Calculated properties

1. Li3AsI (P63/mmc): r2SCAN+rVV10 magnetic moment 0.00 μB/atom
2. MgZrN2 (P-6m2): r2SCAN+rVV10, averaged at 300 K mean hole mass 0.42 mₑ
3. Sr2Mg2AgP3 (P63/mmc): DFT (r2SCAN) hole mass in the heaviest direction 17.047 mₑ, holes' distance to the next band at their edge 0.00 eV, complexity factor of the electrons 5.0
4. AgIn2Te3I (Cm), temperature: 300: Boltzmann equation in PET-MAD, on a structure that the potential relaxed and DFT didn't mean lattice thermal conductivity at 300 K by the Boltzmann equation in a learned potential 1.16 W/(m K), lattice thermal conductivity in its best direction at 300 K by the Boltzmann equation in a learned potential 1.73 W/(m K), lattice thermal conductivity in its worst direction at 300 K by the Boltzmann equation in a learned potential 0.68 W/(m K), ratio of the best direction's lattice thermal conductivity to the worst's at 300 K by the Boltzmann equation in a learned potential 2.53, mean lattice thermal conductivity with one isotope of each element at 300 K by the Boltzmann equation in a learned potential 1.16 W/(m K), mean width of the phonons, as a share of their frequency, at 300 K by the Boltzmann equation in a learned potential 3.5 %
5. CaMgIn2 (Fm-3m): hybrid DFT (HSE06) formation energy -0.32 eV/atom
6. ZrCl (P-3m1): rev-vdW-DF2 density 4.79 g/cm³, energy above competing phases 50 meV/atom, states at Fermi level 0.70 per eV per atom
7. Re6CuSn3As11 (R3m), element: Sn: a learned potential, harmonic, on a structure that the potential relaxed and DFT didn't lowest optical phonon at Γ (negative if imaginary) by a learned potential 44 cm⁻¹, highest phonon at Γ without the LO shift by a learned potential 300 cm⁻¹, lowest phonon among the waves that double the cell (negative if imaginary) by a learned potential 44 cm⁻¹, most imaginary phonon (negative, or 0 if there is none) by a learned potential 0 cm⁻¹, top of the phonon spectrum by a learned potential 300 cm⁻¹, mean phonon frequency by a learned potential 175 cm⁻¹
8. Th2CP (R-3m): anisotropic Eliashberg theory in PBEsol superconducting temperature by anisotropic Eliashberg theory 1.5 K
9. NiAs-type CuSn (P63/mmc): DFT (PBEsol) formation energy -0.05 eV/atom
10. Sc2NbSb3 (R-3m): DFT (PBE) volume 24.6 Å³/atom
11. KGeSb (P63mc): r2SCAN+rVV10 density 4.10 g/cm³, energy above competing phases 46 meV/atom, cohesive energy 2.92 eV/atom
12. HfTaC2 (R-3m): linear response in r2SCAN electron-phonon coupling λ 0.58
13. HfTiH3 (Cmme): DFT (PBEsol) density 8.45 g/cm³, states at Fermi level 0.59 per eV per atom
14. orthorhombic CoTe2 (Pnnm): DFT (r2SCAN) volume 22.4 Å³/atom [experiment: volume = 21.60 Å³/atom (diffraction)]
15. AgBiI4 (P2/m): hybrid DFT (HSE06) computed least direct gap 1.90 eV [experiment: AgBiI4 (alloy, Fd-3m): smallest direct gap = 1.8 eV (film, UV-vis absorption)]
16. SrGa2 (P6/mmm): DFT (PBEsol) phonon-limited resistivity at 300 K along the best direction 25.41 μΩ cm, ratio of the highest to the lowest resistivity by direction 2.29, phonon-limited resistivity at 77 K by Ziman's formula 5.94 μΩ cm, rise of the phonon-limited resistivity with temperature at 300 K 0.35 % per K, Drude lifetime of the electrons at 300 K 10.2 fs, plasma energy in PBEsol 3.91 eV
17. RbKPdTe2 (Imm2): r2SCAN+rVV10 static dielectric constant 9.3
18. BaPtSb (P-6m2): r2SCAN+rVV10, for the best-conducting or the mean polarisation (remark: above a zero of ε1 at 0.96 eV that is too damped to count) energy of the lowest plasmon for the best-conducting or the mean polarisation 2.95 eV
19. Ba2ZnBr6 (R-3): DFT (r2SCAN) density 4.83 g/cm³, cohesive energy 3.48 eV/atom
20. CsNbTeBr4 (Imm2): DFT (r2SCAN) formation energy -1.21 eV/atom
21. LiCaB (Pnma): DFT (r2SCAN) computed band gap 0.00 eV
22. K2NaCoF6 (Fm-3m): r2SCAN+rVV10 magnetic moment 0.00 μB/atom
23. La3AgSiS7 (P63): DFT (r2SCAN) static dielectric constant 15.2
24. K3CuAu2As2 (C2/m): r2SCAN+rVV10 computed Kane energy of the transition across the least direct gap 1.53 eV
25. Ca3Ni4As4 (P-6m2): DFT (r2SCAN) share of sunlight that a flat surface absorbs 45 %, plasmonic quality −ε1/ε2 at 633 nm 0.72, reflectance at 633 nm 55 %, transmittance of daylight through a film 10 nm thick 58 %, contrast of the reflectance between polarisations at 633 nm 48 points, mean ε2 of the transitions between bands from 800 to 2500 nm 15.1
26. Li3CuTiSe4 (P-42m), temperature: 600, doping: 21: DFT (r2SCAN) conductivity mass with 10²¹ electrons per cm³ at 600 K 2.27 mₑ, complexity factor with 10²¹ electrons per cm³ at 600 K 1.1, peak power factor with electrons at 600 K for 10 fs along the best axis 22.8 μW/(cm K²), conductivity mass with 10²¹ holes per cm³ at 600 K 2.19 mₑ, complexity factor with 10²¹ holes per cm³ at 600 K 1.3, peak power factor with holes at 600 K for 10 fs along the best axis 32.0 μW/(cm K²)
27. RbPt4Si3 (P4/mmm): DFT (r2SCAN) volume 20.1 Å³/atom
28. Sr2LaSbO6 (P21/c), temperature: 300: Boltzmann equation in PET-MAD, on a structure that the potential relaxed and DFT didn't share of the lattice thermal conductivity that is tunnelling between modes at 300 K by the Boltzmann equation in a learned potential 21 %, share of the heat-carrying phonons' scattering that is by four-phonon collisions at 300 K by the Boltzmann equation in a learned potential 8 %, free path beyond which half of the heat is carried at 300 K by the Boltzmann equation in a learned potential 11.0 nm
29. Li3LuAs2 (P-3m1): hybrid DFT (HSE06) computed band gap 0.66 eV
30. CdCrO4 (Cmcm): r2SCAN+rVV10 computed band gap 2.41 eV
31. K3PtC2 (P-31m): DFT (r2SCAN) computed band gap 0.00 eV
32. Pa2SnO6 (P-31m): r2SCAN+rVV10 density 7.67 g/cm³, cohesive energy 6.92 eV/atom